formula; space group; system; theory; remark; result; lab value
triclinic ZnMg3Si4As8; P1, triclinic; -; PET-MAD-S 1.6 (machine-learned potential); -; "transverse speed of sound in a polycrystal 2.961 km/s; elastic Debye temperature 344.7 K"; -
tetragonal InAgCa2; P4/mmm, tetragonal; -; HSEsol; -; volume 26.4 Å³/atom; -
Be2CuAlTe4; I-42m; at 4.5 GPa; DFT-HSE06; -; volume 23.3 Å³/atom; -
kesterite CuLi2PS4; -; -; HSEsol; -; "hole mass (harmonic mean over directions) 1.056 m_e; shear modulus (Hill average) 20.79 GPa; Young's modulus (Hill average) 54.62 GPa; elastic constant C11 70.33 GPa; elastic constant C12 32.69 GPa; elastic constant C13 42.60 GPa"; -
rhombohedral MoWTaAs3; R3, rhombohedral; -; MS-PBEl; -; density of states within about 0.2 eV of the Fermi level 0.571 states/eV per atom; -
tetragonal cadmium cyanamide (CdCN2); I-4m2, tetragonal; -; DFT-PBEsol; -; volume 16.5 Å³/atom; CdCN2 (R-3m): volume 13.10 Å³/atom (diffraction)
monoclinic antimony sulfide (Sb2S3); P2_1/m, monoclinic; -; DFT-PBEsol; -; volume 24.4 Å³/atom; Sb2S3 (Pnma): volume 24.38 Å³/atom (293 K, diffraction)
tetragonal lithium peroxide (LiO); P4_2/mnm, tetragonal; -0.8% [100] uniaxial strain; DFT-PBEsol; -; volume 9.7 Å³/atom; unstrained LiO (P63/mmc): volume 8.47 Å³/atom (diffraction)
Bi3Sb2Te; P-3m1; -; PET-MAD-S 1.6 (machine-learned potential); -; formation energy -0.04 eV/atom; -
WCrO4; Immm; -; DFT-PBEsol; -; largest spin moment on one atom 2.293 μB; -
orthorhombic CaK2H3F; Immm, orthorhombic; biaxially strained by -1% in the (001) plane; PET-MAD-S 1.6 (machine-learned potential); -; "energy relative to the unstrained cell 0.910 meV/atom; mean in-plane stress, positive in tension -0.754 GPa"; -
wurtz-stannite Cu2MnSiS4; -; -; DFT-r2SCAN; -; volume 18.4 Å³/atom; -
tetragonal Pt2Ru4WTa; I4/mmm, tetragonal; -; r²SCAN+rVV10; -; density of states within about 0.2 eV of the Fermi level 0.508 states/eV per atom; -
trigonal Sn3C2Si3; P3m1, trigonal; -; WC; -; volume 18.1 Å³/atom; -
Ti6N; P-31m; -; DFT-HSE06; -; formation energy -0.62 eV/atom; -
LaAlCO; R-3m; -; DFT (LDA); doubtful: it includes the strain energy of another functional's geometry; formation energy -1.59 eV/atom; -
trigonal Ga5In3Se5S3; P3m1, trigonal; biaxially strained by +0.75% in the (0001) plane; HSE06+D3(BJ); without LO-TO splitting; highest zone-center phonon frequency 327 cm-1; -
CaSiSeO6; P312; -; DFT-r2SCAN; doubtful; hole mass (harmonic mean over directions) 4.728 m_e; -
triclinic H2InIBr4; P1, triclinic; -; MACE-MPA-0+D3(BJ) (machine-learned potential); -; bulk modulus 8 GPa; -
monoclinic SiGe5Sb8; Cc, monoclinic; -; DFT (LDA); -; formation energy 0.25 eV/atom; -
SrHfCoAs2; I-4m2; -; DFT-HSE06; -; "density of states within about 0.2 eV of the Fermi level 0.224 states/eV per atom; spin polarisation near the Fermi level 29.90 %; largest spin moment on one atom 2.014 μB"; -
trigonal ZnVCaF6; P312, trigonal; biaxially strained by +3.6% in the (0001) plane; DFT-HSE06; -; computed band gap 2.86 eV; -
quaternary Heusler SnNiCoMn; F-43m, cubic; +1% biaxial strain in (001), no Poisson relaxation; DFT (LDA); -; "density of states within about 0.2 eV of the Fermi level 0.938 states/eV per atom; mean Fermi velocity 3.069 10⁵ m/s; spin polarisation near the Fermi level -42.91 %; largest spin moment on one atom 3.332 μB"; -
tetragonal CrLu2O6; I-42m, tetragonal; -; DFT-HSE06; -; "density 7.110 g/cm³; mean distance to the nearest neighbour 1.892 Å; lattice constant a 3.998 Å; lattice constant c 14.55 Å; mean distance from the Cr site to its 4 nearest neighbours 1.621 Å"; -